Calculated properties

* Cs2(AsF6)F in P4/nmm: r2SCAN formation energy -2.6 eV per atom
* high-temperature clinopyroxene LiCrSi$_{2}$O$_{6}$: r2SCAN+U formation energy -2.9 eV per atom
* Ca2Mn2Si2C in C2/m: r2SCAN formation energy -0.4 eV per atom
* CdNi(CN)4 in Immm: r2SCAN formation energy 0.2 eV per atom
* α-cobalt(II) metavanadate in C2/m, #12: r2SCAN formation energy -2.2 eV per atom
* LaAl in Pm$\bar{3}$m, #221: PBE formation energy -0.3 eV per atom
* NaAg$_{2}$PS$_{4}$ in I222, #23: r2SCAN+rVV10 formation energy -0.5 eV per atom
* potassium tribromide in Pnma, #62: PBE formation energy -0.9 eV per atom
* Ba$_{6}$Ho$_{3}$AlO$_{12}$ in R$\bar{3}$, #148: HSE06 formation energy -3.0 eV per atom
* geikielite (magnesium titanium trioxide): HSE06 formation energy -3.1 eV per atom; vs experiment: formation enthalpy -1570 kJ/mol (298 K, Kubaschewski's thermochemical tables)
* RbSnCl3 in P213: r2SCAN formation energy -1.6 eV per atom
* BaCd$_{2}$WO$_{6}$ in R3, #146: PBE0 formation energy -2.0 eV per atom
* MgBe$_{2}$TeO$_{6}$ in R$\bar{3}$, #148: r2SCAN formation energy -2.2 eV per atom
* ZnMn$_{3}$O$_{2}$Cl$_{4}$ in C2, #5: r2SCAN+U+rVV10 formation energy -1.6 eV per atom
* CsK$_{2}$Au$_{3}$Bi$_{2}$ in C2/m, #12: r2SCAN+rVV10 formation energy -0.4 eV per atom
* LiNbB$_{4}$ in C2/m, #12: r2SCAN formation energy -0.5 eV per atom
* Mo$_{3}$SiO$_{8}$ in P3m1, #156: r2SCAN formation energy -2.2 eV per atom
* ThIrAs in P2$_{1}$3, #198: r2SCAN formation energy -1.0 eV per atom
* Fe$_{7}$Zn in Im$\bar{3}$m, #229: r2SCAN formation energy 0.0 eV per atom
* Ca$_{2}$RuH$_{4}$ in Cmcm, #63: r2SCANh formation energy -0.6 eV per atom
* rock salt holmium(III) nitride: PBE formation energy -1.7 eV per atom; vs experiment: formation enthalpy -356 kJ/mol (rock salt)
* CsFePd$_{3}$As$_{2}$ in I4/mmm, #139: r2SCAN formation energy -0.4 eV per atom
* LiCl·H$_{2}$O in Pmma, #51: r2SCAN+D4 formation energy -1.5 eV per atom; vs experiment: LiCl(H2O)1 (phase not stated): formation enthalpy -170.31 kcal/mol (298 K)
* potassium hexachlorotantalate(V) in I$\bar{4}$, #82: r2SCAN+rVV10 formation energy -1.8 eV per atom